First-principles data

crystal	space group	theory	Mn²⁺ photoluminescence (PL) energy [eV]
La2MgSnO6	P21/c	a hybrid's calculation of manganese's light (HSE06 ΔSCF on r2SCAN+U's structure, scaled to measurement)	1.728